Ca5Ge3 (I4/mcm): calculated and measured properties

### Lattice constant a
| source | value | notes |
|---|---|---|
| r²SCAN | 7.69 Å | calculated |
| lab | 7.74 Å | Cr5B3 type, single crystal |
| lab | 7.716 Å | diffraction |

### Volume
| source | value | notes |
|---|---|---|
| GGA-PBEsol | 26.56 Å³/atom | calculated |
| GGA-PBE | 27.71 Å³/atom | calculated |
| r²SCAN | 27.38 Å³/atom | calculated |
| r2SCAN+rVV10 | 27.04 Å³/atom | calculated |
| lab | 27.69 Å³/atom | diffraction |

### Density
| source | value | notes |
|---|---|---|
| GGA-PBEsol | 3.27 g/cm³ | calculated |
| r2SCAN+rVV10 | 3.21 g/cm³ | calculated |
| r²SCAN | 3.17 g/cm³ | calculated |
| GGA-PBE | 3.13 g/cm³ | calculated |
| lab | 3.16 g/cm³ | Cr5B3 type, single crystal, X-ray density |